DFT results

* rhombohedral CsBiS<sub>2</sub> in R3m: HSE06 hybrid DFT E<sub>form</sub> -0.8 eV per atom
* L10 VRh: PBEsol+SOC theoretical electronic band gap 0.0 eV
* orthorhombic Ru<sub>2</sub>NiPt<sub>8</sub>Au in Pmm2, 2 + 2 superlattice: HSE06 hybrid DFT theoretical electronic band gap 0.0 eV
* trigonal Y<sub>2</sub>Pt<sub>4</sub>PbGe in P-3m1, 1 + 1 superlattice: PET-OMat-S (machine-learned potential) cell volume per atom 20 Å^3/atom
* AlB2-type titanium diboride: DFT (PBEsol) cell volume per atom 8 Å^3/atom [experimental value: volume 8.55 Å³/atom (diffraction)]
* monoclinic NbAsP in Cm: DFT (PBEsol) cell volume per atom 17 Å^3/atom
* triclinic ordered Cu<sub>2</sub>Sn<sub>0.5</sub>Ge<sub>0.5</sub>S<sub>3</sub> in P1, 1 + 1 superlattice: PET-OMat-S+D3(BJ) (machine-learned potential) Voigt–Reuss–Hill shear modulus 26.99 GPa, Hill Young's modulus E<sub>H</sub> 72.65 GPa, maximum zone-centre phonon frequency ω<sub>max</sub> of the modelled cell 374.6 cm⁻¹, Hill-averaged Poisson ratio 0.345, longitudinal wave velocity of the polycrystalline aggregate 4.934 km s⁻¹, speed of sound (shear waves, polycrystal) 2.397 km s⁻¹
* tetragonal aluminum telluride in I4<sub>1</sub>md: HSE06 hybrid DFT E<sub>form</sub> -0.6 eV per atom [experimental value: Al2Te3 (phase not stated): formation enthalpy -78 kcal/mol (298 K, combustion microbomb calorimetry)]
* tetragonal Sc<sub>4</sub>FeCo in I422: r2SCAN meta-GGA ρ<sub>calc</sub> 4.420 g/cm³, mean NN distance 2.698 Å, lattice parameter a 6.243 Å, unit-cell parameter c 5.678 Å, mean interatomic distance between iron and its 10 nearest neighbouring atoms 2.727 Å
* orthorhombic CoAgPtNiAl<sub>4</sub> in Pmmm, 1 + 1 superlattice: DFT (PBEsol) net magnetization 0.0 μB/atom
* Mn2PtNi3 in P4/mmm: OFR2 net magnetization 1.3 μB/atom
* hcp gold in P6<sub>3</sub>/mmc: HSE06 hybrid DFT elastic stiffness coefficient c<sub>33</sub> 207.4 GPa, elastic stiffness coefficient c<sub>44</sub> 23.42 GPa, Hill-averaged Poisson ratio 0.407, longitudinal wave velocity of the polycrystalline aggregate 3.160 km s⁻¹, speed of sound (shear waves, polycrystal) 1.250 km s⁻¹, θ<sub>D</sub> from the mean sound velocity 162.2 K [experimental value: Au (Fm-3m): longitudinal speed of sound 3.24 km/s (approximate), transverse speed of sound 1.2 km/s (polycrystal, 295 K), Debye temperature 165 K (compiled low-temperature limit); Au (fcc, Fm-3m): Poisson's ratio 0.44]